Simulation summary

NbO₆Sr₂Zr (I4/m) by DFT-PBE → ρ_calc 5.485 g/cm3, mean nearest-neighbour distance 2.167 Å, a-axis lattice constant 5.768 Å, c lattice constant 8.287 Å, shortest interatomic distance involving Nb 2.033 Å
Ge₃Ni₆Si₃Ti (P6̄m2) by DFT-PBEsol → ρ_calc 7.302 g/cm3, mean nearest-neighbour distance 2.393 Å, a-axis lattice constant 4.922 Å, c lattice constant 7.611 Å, average of the 20 shortest interatomic distances from the Ti site 2.965 Å
CaCdGe (P6̄2m) by DFT-PBEsol → ρ_calc 5.572 g/cm3, mean nearest-neighbour distance 2.860 Å, a-axis lattice constant 7.234 Å, c lattice constant 4.441 Å, average of the 9 shortest interatomic distances from the Ge site 2.967 Å; vs measured: a = 7.306, c = 4.479 Å (hexagonal P-62m, powder XRD)
O₉Pb₂SrTi₃ (Amm2) by DFT-r2SCAN → ρ_calc 7.076 g/cm3, mean nearest-neighbour distance 2.016 Å, a-axis lattice constant 3.912 Å, cell length b 16.77 Å, c lattice constant 5.648 Å, average of the 12 shortest interatomic distances from the Pb site 2.819 Å